| Formula | Symmetry | System | Functional | Remark | Result | measured |
|---|---|---|---|---|---|---|
| BaMgLa2O5 | Immm | K substituting for Ba, 1 in 5 | r²SCAN | - | substitution energy 4.04 eV | - |
| RhGeTe | Pbca | (001) facet, 11.5 Å thick layer | PET-OMat-S (machine-learned potential) | - | surface energy 0.68 J/m2 | - |
| SnGe12Si3 | P3m1 | Sb substituting for Si (site 2 of 3), 1 in 9 | DFT-LDA | doubtful: it includes the strain energy of another functional's geometry | substitution energy 0.71 eV | - |
| RuSeTe | P213 | neutral Te vacancy, 24 atoms per supercell, pure elements as reference | GGA-PBEsol | - | formation energy 4.12 eV | - |
| HgZn2S3 | Imm2 | (100) surface, 7.8 Å film | N12-SX | - | computed band gap 2.79 eV | - |
| HgRbCsTe | F-43m | Sb substitutional on Te, site fraction 1/8 | r²SCAN | - | net spin moment of the cell 1 μB | - |
| MoWS4 | Pc | isolated sheet, 2-layer slab | DFT-LDA | - | computed band gap 1.42 eV | MoWS4 (alloy, P63/mmc): optical gap 1.87 eV (1 layer, reflectance contrast at room temperature) |
| Ag6Ba2As5 | I4/mmm | (101) facet, 4.5 Å thick layer | BEEF-vdW | - | work function 3.15 eV | - |
| RuCo2Ti3Si3 | Amm2 | - | SG4 | - | volume 13.1 Å³/atom | - |
| MoW5Nb4 | P4/mmm | (101) facet, 12.5 Å thick layer | optPBE-vdW | - | density of states within about 0.2 eV of the Fermi level 0.854 states/eV per atom | - |
| AlFe4Hf5 | P4/mmm | (101) facet, 12.2 Å thick layer | r²SCAN | doubtful | spin polarisation near the Fermi level 2.58 % | - |
| ZnLiFrPo2 | I-4m2 | (100) facet, 4.6 Å thick layer | r²SCAN | - | electron affinity 2.98 eV | - |
| ScPd6Ge2 | P-62m | - | GGA-PBEsol | - | bulk modulus 161 GPa | - |
| K2MnH6 | Fm-3m | - | mTASK | - | mean electron effective mass 1.09 m_e | - |
| ReVW2S8 | Imm2 | neutral interstitial H, 24 atoms per supercell, pure elements as reference | HSE | doubtful: it includes the strain energy of another functional's geometry | formation energy 1.38 eV | - |
| CdMgS2 | Pna21 | (100) facet, 7.1 Å thick layer | MS-PBEl | - | ionization energy 6.29 eV | - |
| Sn3ZrS6Se2 | P3m1 | As substitutional on Se (next to 3 Zr), site fraction 1/6 | SevenNet-l3i5+D3(BJ) (machine-learned potential) | - | substitution energy 1.65 eV | - |
| CoNbHfSi2 | C2/m | - | r2SCAN+rVV10 | - | volume 14.6 Å³/atom | - |
| AgNiZr4 | P4/mcc | (101) facet, 6.2 Å thick layer | PET-OMat-S (machine-learned potential) | - | surface energy 1.41 J/m2 | - |
| GaAl3As4 | R3m | neutral As vacancy (site 6 of 8), 48-atom cell, from the pure elements | MACE-MPA-0 (machine-learned potential) | - | formation energy 3.43 eV | - |
| Y2S2Se | Immm | - | N12 | - | computed widest gap near the Fermi level 1.902 eV; computed gap between filled and empty levels 1.902 eV | - |
| Hf3Co4Ge2Si2 | Immm | neutral Ge-on-Co antisite, 33-atom cell, from the pure elements | r²SCAN | - | formation energy 1.23 eV | - |
| Ti3VC3N | R3m | (11-20) facet, 7.5 Å thick layer | HSE | - | density of states within about 0.2 eV of the Fermi level 0.251 states/eV per atom | - |
| TiZrHf3Se10 | Cm | isolated sheet, 2-layer slab | r²SCAN | - | ionization energy 5.73 eV | - |
| NbTa2Hf3C6 | P-1 | neutral C vacancy (next to 3 Hf, 2 Nb and 1 Ta), 24-atom host supercell | r²SCAN | - | density of states within about 0.4 eV of the Fermi level 0.284 states/eV per atom | - |
| AgAl5 | P-3m1 | Pb substituting for Al (site 1 of 3), 1 in 20 | r²SCAN | - | density of states within about 0.4 eV of the Fermi level 0.364 states/eV per atom | - |
| Pd2CaGeSi | I4mm | (100) facet, 4.2 Å thick layer | r²SCAN | - | mean distance to the nearest neighbour 2.505 Å; distance between the film's outermost nuclei 2.970 Å; shortest distance between two atoms 2.360 Å | - |
| BiGa2SbO8 | Cmmm | (010) facet, 10.0 Å thick layer | r²SCAN | - | mean distance to the nearest neighbour 1.968 Å; distance between the film's outermost nuclei 9.337 Å; shortest distance between two atoms 1.906 Å | - |
| Mg4SeSTe2 | I-4 | - | PET-OMat-S (machine-learned potential) | - | transverse speed of sound in a polycrystal 2.043 km/s; elastic Debye temperature 221.6 K | - |
| MgAl2Se4 | I-4 | - | HSE | - | computed widest gap near the Fermi level 3.745 eV; computed gap between filled and empty levels 3.745 eV | - |
| Sr4ZnIn | P4/mmm | (110) surface, 5.6 Å film | HSE | - | work function 2.62 eV | - |
| In4NPAs2 | Pm | Zn substitutional on In (site 1 of 4), site fraction 1/16 | GGA-PBEsol | - | substitution energy 0.23 eV | - |